Simulation summary

Calculations on lead sulfide (#186) with DFT-LDA yield a mean atomic volume of 25.4 Å³ per atom. In the lab, PbS (Fm-3m) shows a volume of 25.91 Å³/atom (150 K, diffraction).
Calculations on niobium phosphide (#194) (NiAs-type before relaxation) with DFT (PBEsol) yield a mean atomic volume of 15.5 Å³ per atom.